r²SCAN run on Ti2Ru2Rh4B (Imm2) finished: heat of formation = -0.61 eV per atom
r2SCAN+D4 run on Zr3Te4I4 (P3m1, #156) finished: calculated ΔE (lowest direct gap − fundamental gap, free-standing 1L) = 0.00 eV, single-layer E_vac − E_VBM (E_vac − EF for a metal) = 5.50 eV, work function difference ΔΦ between the two faces of a free-standing layer = 0.24 eV, calculated Eg(monolayer) − Eg(bulk) = 0.06 eV, areal magnetization of an isolated monolayer = 0 μB per nm²
r2SCAN+rVV10, harmonic run on TlRhSn2S6 (C2/m, #12) finished: r2SCAN-calculated lowest optical vibrational frequency at Γ (minus sign for imaginary modes) = 37 cm-1, highest q = 0 phonon frequency from the analytic part of the r2SCAN dynamical matrix = 333 cm-1, lowest cell-doubling phonon frequency (r2SCAN, negative if imaginary) = 24 cm-1, most negative vibrational frequency with the r2SCAN meta-GGA (0 if all frequencies are real) = 0 cm-1, phonon cutoff frequency from r2SCAN = 343 cm-1, average phonon frequency (r2SCAN) = 209 cm-1
r2SCAN+U run on Na2Cd2O3 (F-43m) finished: heat of formation = -1.31 eV per atom
r2SCAN+rVV10 run on Tl3La2Br15 (R32, #155) finished: crystallographic density Dx = 2.82 g/cm³, decomposition energy ΔEd (compound minus competing phases) = 115 meV/atom, cohesive energy of the solid = 3.04 eV per atom
r2SCAN+D4 run on stibnite Sb2S3 finished: cell volume per atom = 24.9 Å3/atom; vs expt.: volume 24.37 Å³/atom (diffraction)
r2SCAN+U fit to orders run on NiMn7O12 (C2/c), transition: Curie finished: mean-field TC from exchange constants fitted to the energies of magnetic configurations = 274 K, Weiss constant from a fit to ordered spin states = 189 K, magnon bandwidth from energy mapping = 99 meV, Dsw (energy-mapping method) = 28 meV Å²
GGA-PBE run on BaCuTe2 (P4/nmm, #129) finished: magnetic moment per atom = 0.00 μB/atom
GGA-PBE run on ScBC3 (Pbam, #55) finished: crystallographic density Dx = 3.42 g/cm³, decomposition energy ΔEd (compound minus competing phases) = 88 meV/atom, cohesive energy of the solid = 7.07 eV per atom, N(EF) = 0.18 per eV per atom
GGA-PBE run on Cs2SiAs2 (Ibam, #72) finished: cell volume per atom = 37.3 Å3/atom; vs expt.: volume 35.06 Å³/atom (diffraction)
r2SCAN+rVV10 run on KSbS3 (C2/c) finished: magnetic moment per atom = 0.00 μB/atom
r2SCAN+U run on FeVCl2F4 (P42nm, #102) finished: calculated Eg^dir = 1.26 eV
r²SCAN run on Zn2NI (I-42d) finished: heat of formation = -0.32 eV per atom
GGA-PBE run on VCoB8 (P21212, #18) finished: magnetic moment per atom = 0.00 μB/atom
r2SCAN+rVV10 run on Rb2PtSe2 (Immm, #71) finished: bulk modulus = 35 GPa
r2SCAN+U run on Mg2FeRuO6 (R3, #146) finished: crystallographic density Dx = 4.87 g/cm³, decomposition energy ΔEd (compound minus competing phases) = 8 meV/atom
r2SCAN+rVV10 run on Cs2NaMoBr6 (Fm-3m, #225) finished: cell volume per atom = 32.4 Å3/atom
r²SCAN run on Cs2Ga2Sn3O10 (C2/m, #12) finished: crystallographic density Dx = 6.52 g/cm³, cohesive energy of the solid = 4.55 eV per atom
GGA-PBE run on CsCoBr3 (P63/mmc, #194) finished: maximum magnetic moment on an individual atom = 2.43 μB, magnetization = 0.00 T
r²SCAN run on Li3Fe3Te2O12 (P2, #3) finished: heat of formation = -1.59 eV per atom
GGA-PBE run on K2HfF6 (Cmcm, #63) finished: magnetic moment per atom = 0.00 μB/atom
HSE run on Li3CuS2 (I-42d, #122) finished: heat of formation = -1.17 eV per atom
HSE run on Na2SnTeO6 (P21/c, #14) finished: calculated band gap = 3.00 eV
r2SCAN+rVV10 run on Mg6O6S (P2, #3) finished: magnetic moment per atom = 0.00 μB/atom
r²SCAN run on Gd2NF3 (Pmc21) finished: heat of formation = -3.45 eV per atom
r²SCAN run on CaMnTc2O6 (R3, #146) finished: G-modulus = 76 GPa, Young's modulus E = 201 GPa
r²SCAN run on Sr2BC2N2(CN) (P21/m) finished: cell volume per atom = 16.3 Å3/atom
r²SCAN run on KLaHf2S6 (Cm, #8) finished: heat of formation = -1.94 eV per atom
scattering in proportion to the density of states in r2SCAN run on beta-Li3N (P63/mmc), temperature: 300, doping: 21 finished: thermopower at room temperature for hole doping of 10²¹ cm⁻³ in the DOS scattering model = 68 μV/K
HSE06+D3 run on CNI (R3m, #160) finished: heat of formation = 0.61 eV per atom; vs expt.: formation enthalpy 166.2 kJ/mol (298 K)
GGA-PBE run on Li15Zn2Si3 (R-3m, #166) finished: crystallographic density Dx = 1.75 g/cm³, decomposition energy ΔEd (compound minus competing phases) = 19 meV/atom, cohesive energy of the solid = 2.20 eV per atom, N(EF) = 0.23 per eV per atom
r2SCAN+U run on Ni2GaO4 (Fd-3m) finished: magnetic moment per atom = 0.43 μB/atom